Q: What does N12 give for rhombohedral Zn3CdS3Te [R3m]?
A: The me* is 0.17 m_0.

Task: estimate the DFT (r2SCAN) result for zinc-blende CdSe (+2.25% uniaxial strain along [111]).
Answer: me* 0.09 m_0
Experiment gives CdSe (F-43m) an electron mass of 0.119 m_e (film, doped, 10.5 nm, 4.2 K, cyclotron resonance).

Task: estimate the DFT (PBEsol) result for tetragonal HgCd2BeS4 [I-42m].
Answer: me* 0.15 m_0

Q: What does optB88-vdW give for monoclinic C5H13Cl3N2Cd [P2_1] (on the lattice of C5H13Cl3N2Zn)?
A: The me* is 1.38 m_0.

Q: What does optB88-vdW give for orthorhombic GaCsTe2 [Ama2] (+2.25% shear strain between [100] and [001])?
A: The me* is 0.75 m_0.

Q: What does rVV10 give for triclinic C18H14O2Se2 [P-1] (+0.75% biaxial strain in the (010) plane) (remark: doubtful)?
A: The me* is 1.16 m_0.

Task: estimate the rev-vdW-DF2 result for triclinic C26H10N4S4 [P-1] (remark: doubtful).
Answer: me* 1.34 m_0

Task: estimate the DFT (PBEsol) result for GaAl5P5As [P3m1] (-1.2% biaxial strain in the (0001) plane).
Answer: me* 0.32 m_0